| Compound | Space group | System | Method | Remark | Result | experimental value |
|---|---|---|---|---|---|---|
| C14H10Ga2Cl4O4 | P-1, triclinic | - | HSE06+D3(BJ) | - | calculated smallest direct gap 4.153 eV | - |
| Nb2Ta2SiP7 | P1, triclinic | - | SCAN | - | calculated band gap 0.00 eV | - |
| Al7NP6 | I-4m2, tetragonal | - | PET-MAD-S 1.6+D3(BJ) (machine-learned potential) | - | volume 18.5 Å³/atom | - |
| UAsSe | I4/mmm | - | LDA (VWN) | - | density of states within about 0.2 eV of the Fermi level 2.041 states/eV per atom; spin polarisation near the Fermi level 78.59 %; largest spin moment on one atom 1.893 μB | UAsSe (P4/nmm): ordered moment 1.36 μB (for U, neutron diffraction) |
| ZrSn2S4Se2 | Cm | +2.4% uniaxial strain along [010], other dimensions held | HSE06+D3 | - | mean distance to the nearest neighbour 2.570 Å; shortest distance from Se to its first shell of neighbours 2.661 Å; longest distance from Se to its first shell of neighbours 2.801 Å | - |
| RbMnBi intermetallic | P4/nmm, tetragonal | - | DFT (LDA) | - | largest spin moment on one atom 3.543 μB; magnetocrystalline anisotropy (positive for an easy axis) 0.417 meV/atom; magnetocrystalline anisotropy per volume (positive for an easy axis) 2.262 MJ/m³; orbital moment of the most magnetic element 0.126 μB | ordered moment 4.24 μB (for Mn, at 4.2 K, by neutron diffraction, on a powder) |
| Np | P4/nmm, tetragonal | - | SOGGA11 | doubtful | mean Fermi velocity 2.350 10⁵ m/s | - |
| BiTiBaNaO6 | F-43m, cubic | -0.5% equibiaxial strain in (001) | BLYP | doubtful | hole mass (harmonic mean over directions) 1.370 m_e | - |
| epsilon-NbN | P63/mmc | at 1.5 GPa, started as P63/mmc | vdW-DF2 | - | density of states within about 0.2 eV of the Fermi level 0.628 states/eV per atom | - |
| Sn6P3Se4S2 | C2/m, monoclinic | - | r2SCAN+D3(BJ) | - | density 5.547 g/cm³; mean distance to the nearest neighbour 2.654 Å; lattice constant a 6.658 Å; lattice constant b 11.54 Å; β of the conventional cell 103.2 °; mean distance from the Sn site to its 6 nearest neighbours 2.710 Å | - |
| manganese mercury sulfide Mn3HgS4 | Pmm2, orthorhombic | with the lattice vectors of Cd3HgS4 | DFT-HSE06 | - | mean distance to the nearest neighbour 2.539 Å; mean distance from the Mn site to its 4 nearest neighbours 2.532 Å | - |
| lanthanum yttrium scandium oxide La3YSc2O6 | C2/m, monoclinic | -1% uniaxial strain parallel to [001] | DFT-PBEsol | - | volume 19.4 Å³/atom | - |
| WNi3 intermetallic | Pm-3n, cubic | - | PET-OMat-S (machine-learned potential) | without LO-TO splitting | highest zone-center phonon 400 cm-1 | - |
| La6Co2Pd intermetallic | P-31c, trigonal | - | DFT-PBEsol | - | density of states within about 0.4 eV of the Fermi level 1.096 states/eV per atom; shear modulus (Hill average) 10.36 GPa; Young's modulus (Hill average) 27.07 GPa; highest zone-centre vibration of the computed cell 151.0 cm⁻¹; energy relative to the P-31m order with 67% unlike pairs -3.357 meV/atom; Poisson's ratio (Hill average) 0.307 | - |
| In2Te2ClBr | Cm, monoclinic | - | revM06 | - | calculated smallest direct gap 3.989 eV | - |
| NiAu2 intermetallic | Cmmm, orthorhombic | Amm2-type ordering | PBEsol+DMFT | - | largest lasting moment of a d shell in the paramagnet 0.478 μB; largest instantaneous moment of a d shell 1.010 μB; mass enhancement of the quasiparticles 2.724 | - |